Calculated properties

BEEF-vdW on rev-vdW-DF2 geometries gives an ordered monolayer of the phosphonic acid C11H25O3P (R-PO(OH)2 → RPO3H* + ½ H2, R = undecyl) on clean Co(0001) (3.81 molecules/nm², 1 per cell) (remark: not checked against measurements; uncertain by about 0.2 μB) a change in the ferromagnetic slab's spin moment on coating of 0.1 μB per molecule.

CCSD(T)//ωB97X-D3(BJ) predicts that the gas-phase dissociative ionization e⁻ + AlH(nBu) → AlH⁺ + nBu + 2 e⁻ (remark: not checked against measurements) has a thermochemical threshold energy at 0 K of 10.03 eV.

ωB97M-V/SMD//B3LYP-D4 predicts that the second transition state in the aqueous cleavage of the Si-N bond of Si(NH2)3-NHSiH3 (a cluster model of silicon nitride) by F⁻ (3 further explicit waters, etchant at 1 mol/L, associative path; at this point: H transfer) has a Si-N Wiberg bond order (bond to the leaving group) of 0.45, an intrinsic atomic orbital charge on the central Si of 1.75 e and an intrinsic atomic orbital charge on the leaving N of -1.03 e.

r2SCAN+rVV10 gives the reaction Si-H + HF → Si-F + H2 of one molecule with one Si-H bond in a-SiCN:H with 21 at.% H (modeled as Si46N32C26H28) (at one 1.49 Å bond picked as typical, with the attacked Si bonded to H at 1.49, N at 1.87, C at 1.88 and C at 1.98 Å, and the leaving H to 1 Si, before the molecule comes) (remark: the glass is a bond-switching model) a Bader charge of the attacked Si of 2.74 e and a Bader charge of the leaving H of -0.67 e.

RPBE gives the jump of one host Si atom into a neighboring Si vacancy in TiSi2 (space group Fddd) (2.52 Å jump with fractional vector 0.25, 0.07, 0.25, with a the shortest axis and c the longest) (remark: not checked against measurements) an energy barrier of 0.67 eV.

r²SCAN predicts that N-vacancy-assisted migration of N-site As in cubic BN (path: the lowest for long-range travel, charge +1) (remark: not checked against measurements) has a migration barrier at a hydrostatic volume change of -1.5% of 7.343 eV, a migration barrier at a hydrostatic volume change of +1.5% of 7.061 eV, a migration barrier at -2% biaxial strain in the (001) plane in the most favourable orientation of 6.868 eV, a migration barrier at +2% biaxial strain in the (001) plane in the most favourable orientation of 6.484 eV, a migration barrier at -1% strain under uniaxial stress along [110] in the most favourable orientation of 7.222 eV and a migration barrier at +1% strain under uniaxial stress along [110] in the most favourable orientation of 7.030 eV.

ωB97M-V//ωB97X-D3(BJ) predicts that the gas-phase dissociation Mo(dmae)2 → Mo(dmae) + dmae (dmae: 2-dimethylaminoethoxo) (remark: not checked against measurements; a ground state's spin is unsure) has a bond dissociation energy at 0 K of 5.15 eV.

r2SCAN ΔSCF on r2SCAN+rVV10 geometries gives an N atom (bonded to 2 C and Hf; N-C 1.36 to 1.46 Å, N-Hf 2.18 Å; one of 2 alike) of intact adsorbed HfCp(NMe2)3 on Ir(111)-(2×2) with 0.25 ML of O in fcc sites (0.98 nm⁻² coverage) (remark: not checked against measurements) a core-level N 1s binding-energy shift (relative to N bonded to 2 C and Hf in gaseous HfCp(NMe2)3, after adding the adsorbate-free surface's work function) of 0.17 eV, an initial-state part of the N 1s shift (relative to N bonded to 2 C and Hf in gaseous HfCp(NMe2)3, after adding the adsorbate-free surface's work function) of 2.58 eV and a final-state (screening) part of the N 1s shift (relative to N bonded to 2 C and Hf in gaseous HfCp(NMe2)3, after adding the adsorbate-free surface's work function) of -2.41 eV.

r²SCAN predicts that monoclinic Hf0.5Zr0.5O2 (P21/c) with uncompensated O vacancies on 1.56% of O sites (in-plane cell vectors of the polar phase's (001) plane scaled by +2% biaxial strain, own orientation of lowest energy, one special quasi-random Hf16Zr16O63 cell) (remark: not checked against measurements) has a mean static permittivity (at fixed strain) of 18.7, a static permittivity normal to the film (at fixed strain, with its long axis in the film's plane and its twofold axis in the film's plane) of 21.4, a mean optical permittivity of 4.85, a lowest principal static permittivity (at fixed strain) of 15.7, a middle principal static permittivity (at fixed strain) of 19.0 and a highest principal static permittivity (at fixed strain) of 21.5.

r²SCAN predicts that Ca/Ge co-substituted wurtzite GaN with cation-site fractions of 16.7% Ca and 16.7% Ge (fully relaxed, single Ga32Ca8Ge8N48 SQS) (remark: not checked against measurements) has a static permittivity perpendicular to c (at fixed strain) of 10.79 and a static permittivity along c (at fixed strain) of 11.82.

r²SCAN predicts that a Ga atom (bonded to 4 O; 3.28 Å from the defect) at interstitial H (charge -1; as a hydroxyl; nearest metals In at 2.4 Å, In at 2.6 Å, Zn at 2.6 Å, In at 2.6 Å and In at 3.3 Å) in amorphous mixed oxide of indium, gallium and zinc in the atomic proportions 2:1:1 (remark: such values missed their lab check; a learned potential made the glass; it may ionize in a larger cell; metals trap two of the electrons, and in HSE06 such forms are almost never as stable as charge +1) has a quadrupole coupling C_Q of ⁷¹Ga of 12.2 MHz and a field-gradient asymmetry η of 0.68.

RPBE//r2SCAN+rVV10 gives the reaction I* + H* → HI(g) (recombinative desorption) at the two atoms of one dimer (Ge-I and Ge-H) on otherwise clean Si(001)-2×1 (2.36 nm² cell) (remark: not checked against measurements) a reaction energy (to the separated products) of 1.55 eV, a reaction energy (to the adsorbed products, before desorption) of 1.45 eV and a desorption energy of the gaseous product of 0.10 eV.

HSE06 at r2SCAN's lattice predicts that C on O's site next to Sc on Hf's site in monoclinic HfO2 (space group P21/c) (charge +3, at a 3-fold site of O, C1 symmetry, local vibrational mode: the highest of 3, mainly a stretch of O-C) (remark: its lab check passed, but had no case like this) has a harmonic wavenumber of 1315 cm-1.

r2SCAN+rVV10 predicts that the reaction O-H* + Ru(tmm)(CO)3 → O-Ru(CO)3(tmm·H)* (Ru(tmm)(CO)3 = tricarbonyl(trimethylenemethane)ruthenium) at a full inhibitor layer of butylphosphonic acid (bound by BuPO3H2 + OH* → PC4H10O3* + H2O; 5.6 per nm²), less one molecule per cell, on Cu2O(100) with 5.6 bridging OH per nm² (a model of copper's native oxide) (1.43 nm² cell) (remark: not checked against measurements; from a constrained structure, not a true saddle; the reference layer relaxed to a lower form) has a transition-state energy (relative to the separated reactants) of 4.40 eV, an activation barrier (from the adsorbed state) of 5.03 eV and a shift of the transition-state energy by the inhibitor (inhibited less uninhibited surface, each at its best site) of 4.21 eV.

r2SCAN+rVV10 predicts that MgCp2 adsorbed on hydroxylated α-Al2O3(0001), with 15.3 bridging OH per nm² (molecularly adsorbed at 0.73 per nm²) (remark: partly dissociated, with a bond stretched by over 18%) has a shortest bond from adsorbate Mg to surface O of 2.09 Å, a largest change in Mg-C bond length on adsorption of 2.129 Å and a largest change in C-C bond length on adsorption of -0.025 Å.

PBE0-D3(BJ)//ωB97X-D3(BJ) gives the gas-phase dissociative electron attachment e⁻ + MgCp(NHMe) → Mg(NHMe) + Cp⁻ (remark: not checked against measurements) a thermochemical threshold energy at 0 K of 1.70 eV.

scalar-relativistic MP2 predicts that the isolated neutral He–Hf diatomic system (lowest-energy spin-unrestricted solution found) (remark: unlike r2SCAN's) has a net number of unpaired spins (0.15 Å apart) of 4 and a net number of unpaired spins (0.2 Å apart) of 4.

HSE06 (relaxed in HSE06) predicts that substitutional N at the O site in a-InGaZnO with In:Ga:Zn = 1:1:4 (remark: a learned potential made the glass; not checked against measurements, and a related check on crystals missed) has a standard deviation over sites of the effective correlation energy U of 0.61 eV.

PBE0-D3(BJ)/SMD//B3LYP-D4 with 12 explicit outer waters gives the aqueous equilibrium [Sn(H2O)5]²⁺ + C2H4O7P2⁴⁻ ⇌ [Sn(C2H4O7P2)(H2O)2]²⁻ + 3 H2O (ligand, in any protonation state: 1-hydroxyethane-1,1-diphosphonate) (remark: the same calculation in ωB97M-V/SMD missed its lab check; the method's mean absolute error on like measurements is 2.2 log units) a log10 of the binding constant at 25 °C of 21.0.

ωB97X-D3(BJ) predicts that gaseous Cu(nacnac)(NH3)⁺ (doublet, cation of: ammine(N,N'-dimethyl-2,4-pentanediiminato)copper) has a zero-point energy of 6.304 eV.

r2SCAN with HSE06 band edges predicts that an In atom occupying a Ti lattice site (In_Ti) in tetragonal TiBaO3 (space group P4mm) (Δμ_i = 0 for all elements, relative to the elemental phases) (remark: the perfect host is probably unstable at 0 K; not checked against measurements) has a formation energy with Fermi level in mid gap of 5.57 eV and a most stable charge with Fermi level in mid gap of -1 e.

transition-state theory on r2SCAN-D4//PBE0-D3(BJ) gives the gas-phase reaction Si(nPr)(OMe)3 → SiH(nPr)(OMe)2 + HCHO (remark: not checked against measurements) a log10 of the high-pressure rate constant in s⁻¹ (200 °C) of -19.5, a log10 of the high-pressure rate constant in s⁻¹ (300 °C) of -13.9 and a log10 of the high-pressure rate constant in s⁻¹ (400 °C) of -9.9.

transition-state theory on optB88-vdW//r2SCAN+rVV10 gives bis(ethylcyclopentadienyl)ruthenium adsorbed on a-Si2N2O (NH2: 1.7 nm⁻², OH: 3.4 nm⁻², NH: 3.4 nm⁻²) (1.18 nm² of surface per supercell) (remark: not checked against measurements; one patch of a glass that a learned potential made; the slab has a lower form) a Arrhenius activation energy of molecular desorption (250 °C) of 1.02 eV, a log10 of the rate constant of molecular desorption in s⁻¹ (150 °C) of 5.3, a log10 of the rate constant of molecular desorption in s⁻¹ (250 °C) of 7.6, a log10 of the rate constant of molecular desorption in s⁻¹ (350 °C) of 9.2 and a log10 of the rate constant of molecular desorption in s⁻¹ (450 °C) of 10.3.

GGA-PBEsol predicts that Ta-vacancy-assisted migration of Ta-site Mn in theta-TaN (space group P-6m2) (path: the lowest for long-range travel within one plane) (remark: not checked against measurements) has a migration barrier of 3.18 eV, a migration volume (positive if pressure raises the barrier) of 2.9 Å³, a slope of the migration barrier with tensile biaxial strain in the (001) plane of -156 meV/%, a slope of the migration barrier with tensile strain under uniaxial stress along [100] (minimum over orientations) of -108 meV/% and a slope of the migration barrier with tensile strain under uniaxial stress along [100] (maximum over orientations) of 51 meV/%.

r2SCAN-D4//ωB97X-D3(BJ) gives gas-phase abstraction from Ti(CH3)Cl3 by atomic hydrogen to form Ti(CH3)Cl2 and HCl (remark: the same calculation in ωB97M-V missed its lab check on transition metals' reaction enthalpies) a reaction enthalpy at 298 K of 7.5 kJ/mol.

optB88-vdW//rev-vdW-DF2 gives I atom transfer from adsorbed SiCl2I2 to the Si-terminated NbSi2(10-12) surface, leaving SiCl2I* (remark: not checked against measurements) a reaction energy (each species adsorbed separately) of -1.55 eV.

rev-vdW-DF2 predicts that SiH2Cl on Si-terminated tetragonal MoSi2(112) with 14.5 preadsorbed F atoms per nm² (slab area 1.24 × 10⁻¹⁴ cm² per cell) (remark: the surface itself rearranges; the layer rearranges into a higher form than its reference, and a lower one may exist; the layer has a lower arrangement that the search missed; may include a further rebuilding of the surface) has a shortest bond from adsorbate Si to surface Si of 2.40 Å, a Si-H bond length within the adsorbate of 1.48 Å and a Si-Cl bond length within the adsorbate of 2.08 Å.

r2SCAN+rVV10 predicts that the etch step (*Si)2(*SiH)Si(NH2) + H2O(g) → (*Si)2(*SiH)Si(OH) + NH3(g) (H2O replacing NH2) on Si(100)-(2×1), with one NH2 and one H on each dimer, and every NH2 on the same side of the row (1.18 nm² cell) (remark: this method missed its lab check on barriers) has an activation barrier (from the adsorbed state) of 0.85 eV, a transition-state energy (relative to the separated reactants) of 0.30 eV and a reverse barrier (from the adsorbed products) of 0.93 eV.

rev-vdW-DF2//r2SCAN+rVV10 predicts that the (0001) surface of β-Si3N4 carrying 6.0 fluorine atoms and 6.0 NH groups per nm², following HF adsorption to a coverage of 1.3 nm⁻² (periodic surface cell, 1.50 nm² in area) (remark: a rebuilt layer, which a real surface needn't reach) has a shift of the vacuum level from the unmodified surface (against the potential deep in the slab) of 0.07 eV.

transition-state theory on HSE06-D3(BJ)//r2SCAN+rVV10 gives the reaction O-H* + MoO2Cl2 → O-MoO2Cl* + HCl at a full inhibitor layer of bis(dimethylamino)dimethylsilane (bound by SiMe2(NMe2)2 + H* → SiC4H12N* + C2H7N; 2.0 per nm²) on OH-terminated amorphous TiO2 (4.1 OH nm⁻²) (1.46 nm² periodic slab, gas held at 10 Pa) (remark: not checked against measurements; one patch of a glass that a learned potential made; with estimated vibrations) a Arrhenius activation energy of the reaction from the adsorbed state (400 °C) of 1.23 eV, a log10 of the rate constant of the reaction from the adsorbed state in s⁻¹ (400 °C) of 4.0, a log10 of the reverse rate constant in s⁻¹ (400 °C) of 9.5 and a log10 of the reaction probability per collision (400 °C) of -3.7.

RPBE//rev-vdW-DF2 gives D023 Al3Hf (space group I4/mmm) a formation energy of -0.4 eV/atom. When it is measured, the formation enthalpy is -148 kJ/mol (give or take 0.021, at 300 K, by direct drop calorimetry).

GGA-PBEsol predicts that wurtzite AlN with Mg and Hf substituting for 12.5% and 12.5% of all cations, respectively, and successively filling neighboring (0001) planes (fully relaxed Al36Mg6Hf6N48 supercell, single-domain) (remark: not checked against measurements) has an elastic constant C11 of 315 GPa, an elastic constant C12 of 119 GPa, an elastic constant C13 of 111 GPa, an elastic constant C33 of 295 GPa and an elastic constant C44 of 74 GPa.